[GW (G0W0 from PBE)] YGaAl2N4 (P-42m), +5.4% shear strain between [110] and [001]: computed band gap = 2.87 eV
[GGA-PBE] Ti2Cd (I4/mmm): formation energy = -0.07 eV per atom
[GGA-PBE] orthorhombic Mg₃PAs (#67), -2% isotropic strain within the (100) plane: energy relative to the unstrained cell = 7.114 meV/atom, mean in-plane stress, positive in tension = -2.553 GPa
[PBE+U] orthorhombic Sr₂CaMn₄O₈ (#65): lattice constant a = 4.019 Å, lattice constant b = 27.48 Å, lattice constant c = 3.869 Å
[GGA-PBEsol] cubic perovskite silver niobate: volume = 12.3 Å³ per atom [lab value: AgNbO3 (Pbcm): volume 12.15 Å³/atom (292 K, diffraction)]
[CHGNet 0.3.0 (machine-learned potential)] PdCoO₂ delafossite, uniaxial strain ε = -3% along [1-100]: energy relative to the unstrained cell = 2.812 meV/atom, uniaxial stress, positive in tension = -2.945 GPa
[HSE06] hexagonal Gd2O3 (P-3m1) (remark: doubtful: the k-points may have missed a band edge, or a crossing of bands): computed band gap = 5.58 eV [lab value: Gd2O3 (Ia-3): band gap 5.2 eV]
[HSE06@PBE] rhombohedral lanthanum aluminate (#167): computed band gap = 6.00 eV [lab value: band gap 5.6 eV (perovskite)]
[LDA] tetragonal ZnSnO₂ (#99) (remark: without LO-TO splitting): highest zone-center phonon frequency = 553 cm⁻¹
[PET-OMat-S (machine-learned potential)] Pa (I4/mmm): shear modulus (Hill average) = 35.66 GPa, Young's modulus (Hill average) = 93.89 GPa, elastic constant C11 = 118.0 GPa, elastic constant C12 = 106.5 GPa, elastic constant C13 = 19.87 GPa, elastic constant C33 = 241.1 GPa
[GGA-PBEsol] orthorhombic PbGa₂O₄ (#40): computed band gap = 3.43 eV
[LDA] trigonal HfTiCN (#156) (remark: doubtful: it includes the strain energy of another functional's geometry): formation energy = -1.36 eV per atom
[GGA-PBEsol] tetragonal cadmium oxide (#136): elastic constant C44 = 16.02 GPa, Poisson's ratio (Hill average) = 0.425
[GGA-PBEsol] Sr2MgWO6 (P4/mbm): formation energy = -2.65 eV per atom
[GGA-PBEsol] monoclinic YLuSi₂O₇ (#5): bulk modulus = 148 GPa
[r²SCAN] Sr3Mn2O7 (I4/mmm): largest spin moment on one atom = 2.737 μB
[LDA] tetragonal Na₅NiSN₂ (#123): density of states within about 0.2 eV of the Fermi level = 0.527 states/eV per atom, spin polarisation near the Fermi level = 98.25 %, largest spin moment on one atom = 0.418 μB
[LDA] cubic K2SiF6 (Fm-3m): formation energy = -3.37 eV per atom [lab value: formation enthalpy -2956 kJ/mol (298 K)]
[GGA-PBEsol] tetragonal zinc arsenide (#137): volume = 20.0 Å³ per atom [lab value: volume 20.33 Å³/atom (diffraction)]
[r2SCAN+rVV10] GaTaS2Se2 (Pm): computed smallest direct gap = 0.260 eV
[GGA-PBEsol] cubic Ba₂FeWO₆ (#225), +2% isotropic strain within the (001) plane: net magnetic moment = 0.40 μB per atom
[GGA-PBEsol] tetragonal bismuth oxyselenide (#139), -2.4% [001] uniaxial strain, lateral dimensions fixed: lowest optical phonon at the zone centre (negative if imaginary) = 64.93 cm⁻¹
[GGA-PBE] hexagonal Ti₆GaBSb (#174), uniaxial strain ε = -1% along [0001]: mean transverse strain = 0.273 %
[r²SCAN] monoclinic Sn₄S₂SeTe (#12): shortest distance from Te to its first shell of neighbours = 3.091 Å, longest distance from Te to its first shell of neighbours = 3.133 Å